- monoclinic ordered Sb₂Se₀.₅Te₂.₅ (space group No. 12): r²SCAN+D3(BJ) lattice parameter a 20.67 angstrom, b 4.235 angstrom, c 7.332 angstrom, ρ 6.274 g/cm^3, nearest-neighbor distance averaged over all atoms 2.997 angstrom, angle β between the conventional lattice vectors a and c 96.79 degrees
- cubic Mg₄LaY (space group No. 216): r2SCAN lattice parameter a 8.669 angstrom, ρ 3.314 g/cm^3, nearest-neighbor distance averaged over all atoms 3.236 angstrom
- trigonal ordered Hf₀.₇₅Ti₀.₂₅P (space group No. 156): r2SCAN lattice parameter a 3.629 angstrom, c 12.18 angstrom, ρ 8.454 g/cm^3, nearest-neighbor distance averaged over all atoms 2.550 angstrom, min. Ti–1NN distance 2.454 angstrom, largest Ti–ligand distance in the first coordination shell 2.605 angstrom
- Pt2Zn4AlSi (space group P-6m2): r2SCAN lattice parameter a 4.185 angstrom, c 8.032 angstrom, ρ 9.632 g/cm^3, nearest-neighbor distance averaged over all atoms 2.525 angstrom
- In3GaPSb3 (space group Pm): r2SCAN lattice parameter a 7.688 angstrom, b 4.450 angstrom, c 7.729 angstrom, ρ 5.401 g/cm^3, nearest-neighbor distance averaged over all atoms 2.633 angstrom, angle β between the conventional lattice vectors a and c 109.6 degrees
- tetragonal Ag₂ZnTiTe₄ (space group No. 82): r2SCAN lattice parameter a 6.344 angstrom, c 12.25 angstrom, ρ 5.655 g/cm^3, nearest-neighbor distance averaged over all atoms 2.673 angstrom
- monoclinic InSbS₂Se (space group No. 11): r²SCAN+D3(BJ) lattice parameter a 6.324 angstrom, b 5.334 angstrom, c 7.899 angstrom, ρ 4.791 g/cm^3, nearest-neighbor distance averaged over all atoms 2.506 angstrom, angle β between the conventional lattice vectors a and c 98.91 degrees
- trigonal lanthanum oxyselenide (space group No. 164), at 1 GPa: r2SCAN lattice parameter a 4.075 angstrom, c 7.143 angstrom, ρ 6.285 g/cm^3, nearest-neighbor distance averaged over all atoms 2.546 angstrom, min. O–1NN distance 2.401 angstrom, largest O–ligand distance in the first coordination shell 2.435 angstrom; vs experimental value: La2O2Se (P-3m1) at ambient pressure: a = 4.07, c = 7.124 Å (diffraction)
- orthorhombic Ba₂AlSi (space group No. 38): r2SCAN lattice parameter a 4.325 angstrom, b 5.055 angstrom, c 12.77 angstrom, ρ 3.922 g/cm^3, nearest-neighbor distance averaged over all atoms 3.041 angstrom
- ilmenite-type zinc metasilicate, -0.75% uniaxial strain along [1-100]: HSE06 lattice parameter a 4.721 angstrom, c 13.83 angstrom, ρ 5.252 g/cm^3, nearest-neighbor distance averaged over all atoms 1.807 angstrom, min. Si–1NN distance 1.764 angstrom, largest Si–ligand distance in the first coordination shell 1.808 angstrom; vs experimental value: unstrained ZnSiO3 (ilmenite, R-3): a = 4.746, c = 13.757 Å, density 5.253 g/cm³ (X-ray density, powder X-ray diffraction)
- rhombohedral ordered ZnS₀.₂₅Se₀.₅Te₀.₂₅ (space group No. 160): r2SCAN lattice parameter a 4.041 angstrom, c 39.58 angstrom, ρ 5.154 g/cm^3, nearest-neighbor distance averaged over all atoms 2.432 angstrom
- monoclinic K₄SnPbSe₂Te₂ (space group No. 6): r2SCAN lattice parameter a 9.302 angstrom, b 4.525 angstrom, c 9.855 angstrom, ρ 3.675 g/cm^3, nearest-neighbor distance averaged over all atoms 2.967 angstrom, angle β between the conventional lattice vectors a and c 102.7 degrees